Computed values

formula & space group & system & functional & volume [Å³ per atom] & expt. \\
\hline
Ti$_6$C$_3$N$_2$ & C2/m & (010) in-plane biaxial strain of -2% & SevenNet-l3i5 (machine-learned potential) & 10.6 & - \\
scandium zinc gallium oxide ScZnGaO$_4$ & R3m & (0001) in-plane biaxial strain of -1.2% & DFT-r2SCAN & 11.2 & - \\
MgAg2HfSe4 & I-4 & - & DFT-PBEsol & 26.4 & - \\
Mn$_4$GaTl intermetallic & Cmmm & - & DFT-r2SCAN & 13.0 & - \\
CBr$_4$ & I$\bar{4}$2m & at a pressure of 2 GPa & HSE06+D3 & 26.7 & CBr4 (C2/c) at ambient pressure: volume = 31.88 Å³/atom (diffraction) \\
NiAg$_8$In$_5$ intermetallic & Amm2 & - & DFT-r2SCAN & 18.6 & - \\
lead oxide PbO$_2$ & Pnma & (010) in-plane biaxial strain of -1.5% & DFT-r2SCAN & 13.2 & unstrained PbO2 (P42/mnm): volume = 13.87 Å³/atom (diffraction) \\
magnesium indium nitride MgInN & P4/nmm & - & rev-vdW-DF2 & 16.0 & - \\
FeN$_3$O$_3$Br & P6$_3$mc & at a pressure of 1 GPa & r2SCAN+rVV10 & 16.0 & - \\
Ba4Bi2O & I4mm & - & MACE-MPA-0+D3(BJ) (machine-learned potential) & 37.3 & - \\
Ag$_{10}$AlCd intermetallic & C2/m & (010) in-plane biaxial strain of -2.25% & DFT-r2SCAN & 17.0 & - \\
Co3Cu3Al2 & Amm2 & - & DFT-PBEsol & 11.3 & - \\